Crystal  Symmetry  System  Method  Remark  Result  experiment
orthorhombic ordered Ag₃Sn₀.₅Ge₀.₅  No. 25  -  PET-OMAD-S (machine-learned potential)  -  atomic volume 17 Å³ per atom  -
orthorhombic Li₅PS₄Cl₂  No. 38  -  HSE06  -  calculated VBM–CBM gap 4.0 eV  -
Ga2AlAs3  P3m1  +3% biaxial strain in the (0001) plane, other dimensions held  GW (G0W0@PBE)  -  calculated Eg^dir 0.773 eV  -
cubic AlN (aluminum nitride)  No. 225  -  PBE  -  theoretical density 4.015 g/cm³; average distance from each atom to its closest neighbor 2.039 angstrom; cell length a 4.078 angstrom; average nearest-neighbor distance at the 6-coordinate Al site 2.039 angstrom  a = 4.045 Å (rock-salt (B1), X-ray powder diffraction); AlN (point group 6mm, P63mc): density = 3.26 g/cm³
gamma-Si3N4  Fd-3m  at 8 GPa  PBE+D4  -  conduction-band effective mass 0.39 mₑ  Si3N4 (amorphous): electron mass = 0.5 m_e (film, approximate value)
orthorhombic HfTa₂NbC₄  No. 65  -3% uniaxial strain along [100]  PET-OMat-S (machine-learned potential)  -  energy difference ΔE with respect to the unstrained lattice 13.66 meV per atom; stress along the uniaxial loading direction (positive for tension) -12.95 GPa  -
trigonal HgZnBiBr  No. 156  -  PET-OMat-S (machine-learned potential)  -  atomic volume 35 Å³ per atom  -
trigonal AuSbPBr  No. 156  at 0.5 GPa  PBE+D3(BJ)  -  cell length a 3.621 angstrom; lattice constant c 17.64 angstrom; theoretical density 7.122 g/cm³; average distance from each atom to its closest neighbor 2.493 angstrom; longest center-to-vertex distance in the Au coordination polyhedron 2.614 angstrom; ΔV/V -1.202 %  -
monoclinic GeSi₂N₄  No. 6  -1.2% biaxial strain in the (100) plane  HSE06@PBE  -  calculated Eg^dir 5.563 eV  -
NiCrO4  Cmcm  +1% uniaxial strain along [100]  PBEsol  -  atomic volume 11 Å³ per atom  unstrained NiCrO4 (Cmcm): volume = 11.51 Å³/atom (diffraction)
monoclinic KRbBi₂F₈  No. 10  -  r2SCAN  doubtful: it includes the strain energy of another functional's geometry  enthalpy of formation -2.7 eV/atom  -
monoclinic Cs₂PbSe₃  No. 12  -  GLLB-SC  doubtful  conduction-band effective mass 2.23 mₑ  -
LiCu2CoF7  C2/c  -  r2SCAN  -  max. atomic spin moment ms 2.850 μ_B  -
K2NaAlF6  Fm-3m  +1% biaxial strain in the (110) plane  PET-OMat-S (machine-learned potential)  -  energy difference ΔE with respect to the unstrained lattice 0.766 meV per atom; average in-plane stress (tensile positive) 0.845 GPa  -
orthorhombic RuFe  No. 65  at 8 GPa  PBE  -  calculated VBM–CBM gap 0.0 eV  -
monoclinic K₄LiGaF₈  No. 12  -  PET-MAD-S 1.6 (machine-learned potential)  -  enthalpy of formation -3.1 eV/atom  -
PbO (lead monoxide)  -  atomically thin sheet, +1% biaxial strain in its plane  PBEsol  without LO-TO splitting  highest-frequency Γ mode without LO–TO splitting 470 cm-1  -
tetragonal La₂AlNiO₆  No. 123  -0.5% biaxial strain in the (001) plane  PBEsol  -  atomic volume 11 Å³ per atom  -
tetragonal ZnGeS₂  No. 129  at 2 GPa  LDA  -  mean density of states in a window of roughly ±0.2 eV centred on EF 0.250 states/eV per atom  -
CsCl-type HgMn  No. 221  +1% uniaxial strain along [001], other dimensions held  PBEsol  -  average distance from each atom to its closest neighbor 2.809 angstrom; shortest Mn–X distance (X in the first shell) 2.809 angstrom; longest center-to-vertex distance in the Mn coordination polyhedron 2.809 angstrom  -
hexagonal delafossite ScCuO₂  -  +1.2% biaxial strain in the (10-10) plane  optB88-vdW  -  calculated VBM–CBM gap 2.4 eV  unstrained ScCuO2 (phase not stated): optical gap = 3.3 eV
monoclinic Mg₃Cd₄HgS₈  No. 6  -  HSE06@PBE  -  calculated VBM–CBM gap 2.4 eV  -
monoclinic Pt₃Hg₃Ga₂  No. 6  -  PBE  -  enthalpy of formation -0.2 eV/atom  -
monoclinic ordered Ge₁.₅Si₁.₅N₄  No. 5  +1% uniaxial strain along [100]  PBE  -  atomic volume 11 Å³ per atom  -